We ran DFT (LDA) on Sn4Se5S3 (space group #1) and found that its E_f is -0.28 eV/atom.

When a rocksalt SnSe(001) slab (space group #225) (17.8 Å film) is calculated with DFT-HSE06, the IP is 4.12 eV. When SnSe (orthorhombic (GeS-type, Pnma)) is measured, the ionisation energy is 4.92 eV ((100) face, XPS secondary cut-off).

When a neutral In vacancy in InGaN2 (space group Pmc21) (32-atom cell, from the pure elements) is calculated with SevenNet-0+D3(BJ) (machine-learned potential), the formation energy is 6.16 eV.

We ran HSE06@PBE on the (11-20) surface of Pb2STe (space group P3m1) (4.3 Å film) and found that its electron affinity (EA) is 3.45 eV.

When Mo2RuN3 (space group #9) is calculated with DFT-r2SCAN, the lattice constant a is 2.882 Å, the unit-cell parameter b is 15.09 Å and the unit-cell parameter c is 5.502 Å.

When a B2Te5(100) slab (space group #87) (8.0 Å film) is calculated with PBE+D3(BJ) (remark: doubtful: it includes the strain energy of another functional's geometry), the surface energy γ is 0.40 J/m^2.

When the neutral Sr_{Ca} defect in Sr2CaF6 (space group #164) (36-atom cell, from the pure elements) is calculated with DFT (LDA), the formation energy is 0.03 eV.

When In substituting for Si in MgZnSiO4 (space group Imma) (1 in 8) is calculated with DFT-PBEsol, the theoretical maximum bandgap in the neighbourhood of the Fermi energy is 2.652 eV and the theoretical occupied-unoccupied gap is 0.000 eV.

We ran HSE06@PBE on an alpha-CdP2(010) slab (8.2 Å film) and found that its IP is 5.26 eV.

When Zn substituting for Al in RhCuAl4 (space group I422) (1 in 16) is calculated with DFT-PBE, the substitutional energy is 0.48 eV.

When pyrite-type CdS2 (space group #205) is calculated with HSE06@PBE, the theoretical lowest direct band-gap energy E_dir is 2.495 eV.

When the neutral V_{Lu} defect in LuH2 (space group #139) (under -2% of biaxial strain in the (001) plane, 24-atom cell, H-rich) is calculated with optB88-vdW (remark: doubtful: it includes the strain energy of another functional's geometry), the formation energy is 1.03 eV.

We ran DFT-r2SCAN on a tetragonal double perovskite Sr2GaSbO6(100) slab (5.5 Å film) and found that its average nearest-neighbor distance ⟨dNN⟩ is 1.991 Å, its slab thickness between the outermost nuclei is 4.944 Å and its min. internuclear distance is 1.787 Å.

When a Sc3InN4(100) slab (space group #139) (6.8 Å film) is calculated with AM05, the electron affinity (EA) is 2.45 eV.

When a nanosheet of Hf2TiSe6 (space group #12) (1 layer) is calculated with MACE-MPA-0 (machine-learned potential) (remark: doubtful: it includes the strain energy of another functional's geometry), the E_f is -1.26 eV/atom.

When a HfZr3O8(001) slab (space group #71) (6.9 Å film) is calculated with DFT-r2SCAN, the IP is 7.70 eV.

When the (010) surface of SnSiO4 (space group Cmmm) (12.9 Å film) is calculated with r2SCAN+D3(BJ), the electron affinity (EA) is 5.56 eV.

We ran MACE-MPA-0 (machine-learned potential) on the neutral V_{Ti} defect in hexagonal close-packed Ti (36-atom cell, from the pure elements) and found that its formation energy is 2.25 eV. In experiments on Ti (P63/mmc), the vacancy formation energy is 1.27 eV.

We ran DFT-r2SCAN on a neutral Nb vacancy in NbVC (space group P3m1) (27-atom cell) and found that its average outward displacement of the defect's nearest neighbors is 0.075 Å and its maximum host-atom displacement is 0.077 Å.

We ran DFT-PBE on ZnIn2Se4 (space group #82) and found that its V/N is 28.4 Å³ per atom. Experimentally, it has a volume of 26.60 Å³/atom (diffraction).

We ran SCAN on a neutral Mg vacancy in antifluorite Mg2Sn (space group Fm-3m) (24-atom cell, Sn-rich) (remark: doubtful) and found that its formation energy is 0.98 eV.

We ran DFT-PBE on a Heusler LiNi2Sn(110) slab (4.2 Å film) and found that its electron work function is 3.83 eV.

We ran DFT-PBEsol on the (010) surface of Ti2N2O (space group Cmc21) (6.0 Å film) and found that its theoretical band-gap energy is 2.17 eV.

When VMoN2 (space group P-6m2) is calculated with DFT (LDA), the near-Fermi-level density of states (DOS, window half-width ≈ 0.4 eV) is 0.476 states/eV per atom.